Calculated properties

Re6Cu3LiTe3S8 (space group R-3c, no. 167) was studied in DFT-r2SCAN, where its ΔEf equals -0.49 eV atom⁻¹.
Sm3O4F (space group R-3m, no. 166) was studied in DFT-r2SCAN, where its ΔEf equals -3.87 eV atom⁻¹.
Within DFT-r2SCAN, CuPN2 (space group I-4m2, no. 119) is found to have a ΔEf of -0.15 eV atom⁻¹.
TlNbSe3 (space group Cmc21) was studied in r2SCAN+rVV10, where its ΔEf equals -0.72 eV atom⁻¹.
Zn2MgCaO4 (space group Cmc2_1, no. 36) was studied in DFT-r2SCAN, where its ΔEf equals -2.27 eV atom⁻¹.
Within DFT-r2SCAN, CsVWO6 (space group Cc) (no spin) is found to have a ΔEf of -2.48 eV atom⁻¹.
Al7Sn2GeSiSb7 (space group P3m1) was studied in r2SCAN+rVV10, where its ΔEf equals -0.14 eV atom⁻¹.
Within revTPSS, CoFeMnGe (space group P4_2/mmc, no. 131) is found to have a ΔEf of -0.27 eV atom⁻¹.
Within r2SCAN+rVV10, Sr5P3H (space group P6_3/mcm, no. 193) is found to have a ΔEf of -1.22 eV atom⁻¹.
Within r2SCAN+U, Ti4Fe3CaO12 (space group R3, no. 146) is found to have a ΔEf of -2.78 eV atom⁻¹.
Within DFT-r2SCAN, IrSr2O3 (space group Immm, no. 71) is found to have a ΔEf of -2.21 eV atom⁻¹.
Within DFT-r2SCAN, Sn4Si25 (space group I-4, no. 82) (spin-unpolarized) is found to have a ΔEf of 0.11 eV atom⁻¹.
CaAuSi3 (space group I4mm) was studied in DFT-r2SCAN, where its ΔEf equals -0.33 eV atom⁻¹.
trirutile VTa2O6 was studied in r2SCAN+U, where its ΔEf equals -3.03 eV atom⁻¹.
Within DFT-r2SCAN, InCuAs2Se6 (space group P31c, no. 159) is found to have a ΔEf of -0.21 eV atom⁻¹.
Within r2SCAN+rVV10, BiMg2KSe (space group P2_1/m, no. 11) is found to have a ΔEf of -0.94 eV atom⁻¹.
Within r2SCAN+U, TiMnCu2Na4O8 (space group P-1, no. 2) is found to have a ΔEf of -1.91 eV atom⁻¹.
Within r2SCAN+rVV10, tetrafluorophosphorane (space group Cmcm, no. 63) is found to have a ΔEf of -2.28 eV atom⁻¹.
Within DFT-r2SCAN, Nb4SnTi4Pb2Ba4O24 (space group P-42m, no. 111) is found to have a ΔEf of -2.91 eV atom⁻¹.
Within r2SCAN+rVV10, Cs2Te2S (space group Cc, no. 9) (spin-unpolarized) is found to have a ΔEf of -0.96 eV atom⁻¹.
ZrTm2O5 (space group C2/m, no. 12) was studied in r2SCAN0, where its ΔEf equals -3.92 eV atom⁻¹.
Li5SbO5 (space group C2/m, no. 12) was studied in DFT-r2SCAN, where its ΔEf equals -2.01 eV atom⁻¹.
Within r2SCAN+U, Cu2Ca3O5 (space group Immm, no. 71) is found to have a ΔEf of -2.31 eV atom⁻¹.
Within DFT-PBEsol, GaNi2As (space group Pmn2_1, no. 31) is found to have a ΔEf of -0.38 eV atom⁻¹.
Within DFT-r2SCAN, Rh2Ge (space group Fm-3m) is found to have a ΔEf of -0.39 eV atom⁻¹.
trifluoramine (space group P2_13, no. 198) was studied in r2SCAN+rVV10, where its ΔEf equals -0.56 eV atom⁻¹.
Mo8O15N (space group P-1, no. 2) was studied in DFT-r2SCAN, where its ΔEf equals -1.99 eV atom⁻¹.
Within DFT-r2SCAN, NiHoP (space group P6_3/mmc, no. 194) is found to have a ΔEf of -1.34 eV atom⁻¹.
Nb2Ge (space group Pmmn) was studied in DFT-r2SCAN, where its ΔEf equals -0.43 eV atom⁻¹.
tungstia (space group P6, no. 168) was studied in DFT-HSE06, where its ΔEf equals -2.11 eV atom⁻¹. In the lab, WO3 (P21/c) shows a formation enthalpy of -842.9 kJ/mol.
BeMgTe2 (space group I-42d, no. 122) was studied in DFT-r2SCAN, where its ΔEf equals -0.72 eV atom⁻¹.
WV3S6 (space group P6_322, no. 182) was studied in r2SCAN+rVV10, where its ΔEf equals -1.10 eV atom⁻¹.